Calculated properties

Within r2SCAN, Ba at the Cs position (BaCs) in Cs2NaFeBr6 [I4/mmm] (1 in 6) (remark: not the ground state) is found to have a unit cell dimension a of 7.714 angstrom, a c-axis lattice parameter of 10.85 angstrom, an average bond length at the dopant site (12 nearest neighbors) of 3.723 angstrom and a relative change in volume per atom of -1.623 %.
A (001) slab of Zr4Ag [I4/mmm] (10.6 Å film) was studied in MS-PBEl (remark: doubtful: it includes the strain energy of another functional's geometry), where its surface energy σ equals 1.41 J/m^2.
Within r2SCAN, the (110) surface of Ti4PtZn [P4/mmm] (8.8 Å film) is found to have a density of electronic states g(E) within roughly 0.2 eV on either side of the Fermi level of 1.032 states/eV per atom.
A thin film exposing the (0001) face of Pd3Cu (about 9 Å thick, with Zn for the outermost Cu) was studied in HSE06 (remark: doubtful), where its density of electronic states g(E) within roughly 0.2 eV on either side of the Fermi level equals 0.612 states/eV per atom.
Within HSE06, a (100) slab of stannite Cu2FeSnS4 (13.5 Å film) (remark: not the ground state) is found to have a maximum atom-resolved spin moment of 3.581 μ_B.
Within LDA, ZnTe [F-43m] is found to have a volume of 27.3 Å³/atom. In the lab, it shows a volume of 28.22 Å³/atom (diffraction).
A thin film exposing the (010) face of Ni5Si (about 11 Å thick, with Cu for the outermost Ni) was studied in LDA, where its workfunction equals 4.45 eV.
A freestanding sheet of VOF3 [P2_1/c] (1 layer) was studied in HISS, where its VBM depth below vacuum equals 12.09 eV.
Within PBEsol, Pb at the As position (PbAs) in SrAs [P-6m2] (6.25% Pb) is found to have a density of electronic states g(E) within roughly 0.4 eV on either side of the Fermi level of 0.237 states/eV per atom.
WMoPtAl9 [P312] was studied in WC, where its density of electronic states g(E) within roughly 0.4 eV on either side of the Fermi level equals 0.471 states/eV per atom.
Rh2Pd7 [P-31m] was studied in PET-MAD-S 1.6 (machine-learned potential), where its G_H equals 58.18 GPa, its polycrystalline Young's modulus (Hill) equals 159.4 GPa, its elastic tensor component C11 equals 300.6 GPa, its elastic tensor component C12 equals 166.2 GPa, its elastic tensor component C13 equals 144.5 GPa and its elastic tensor component C33 equals 331.8 GPa.
BeCdO2 [I-42d] was studied in HSE06, where its volume equals 10.4 Å³/atom.
Al substituting for As in Cu3AsS4 [Pmn21] (1 in 4) was studied in r2SCAN+SOC, where its calculated largest gap near E_F equals 1.185 eV and its calculated E_gap (HOMO-LUMO) equals 0.000 eV. Experiment gives undoped Cu3AsS4 (Pmn21) a band gap of 1.24 eV.
Within SOGGA, MgTe [P42/mnm] is found to have a volume of 34.6 Å³/atom. In experiments on MgTe (P63mc), the volume is 32.42 Å³/atom (diffraction).
Within HSE06, Sc5IrNi4 [P4/mmm] is found to have a calculated energy band gap of 0.00 eV.
Within HSE12s, a sheet of YI3 [R-3] (2 layers) is found to have a calculated energy band gap of 4.04 eV.
A neutral vacant Ga site (VGa) (next to 2 Ga) in Ca3Ga3Si [P-1] (28-atom cell, from the pure elements) was studied in PBEsol, where its E_form equals 1.41 eV.
Within HSE06, NbWV2O8 [Cm] is found to have a density of electronic states g(E) within roughly 0.4 eV on either side of the Fermi level of 0.108 states/eV per atom, a spin polarization ratio near the Fermi energy of 80.18 % and a maximum atom-resolved spin moment of 1.814 μ_B.
Within MACE-MPA-0 (machine-learned potential), Y2Hf2Ir3 [R-3m] is found to have a G_H of 43.23 GPa, a polycrystalline Young's modulus (Hill) of 112.2 GPa, an elastic tensor component C11 of 197.1 GPa, an elastic tensor component C12 of 85.85 GPa, an elastic tensor component C13 of 75.12 GPa and an elastic tensor component C33 of 80.15 GPa.
Within r2SCAN, La at the Sr position (LaSr) in Sr2TiTaO6 [Fm-3m] (1 in 8) (remark: doubtful) is found to have a substitutional energy of 0.21 eV.
Within r2SCAN, Cd substituting for Pt (site 2 of 2) in D024 TiPt3 [P63/mmc] (2.78% Cd) is found to have a density of electronic states g(E) within roughly 0.4 eV on either side of the Fermi level of 0.541 states/eV per atom.
A neutral vacant Cr site (VCr) in Nb2Cr [I4/mmm] (27-atom cell) was studied in r2SCAN, where its density of electronic states g(E) within roughly 0.4 eV on either side of the Fermi level equals 1.006 states/eV per atom.
HfTiAuN [Cmcm] was studied in TM, where its calculated energy band gap equals 0.00 eV.
Within PBEsol, the (010) surface of Rb2In2As2O [C2/m] (6.4 Å film) is found to have a VBM depth below vacuum of 4.03 eV.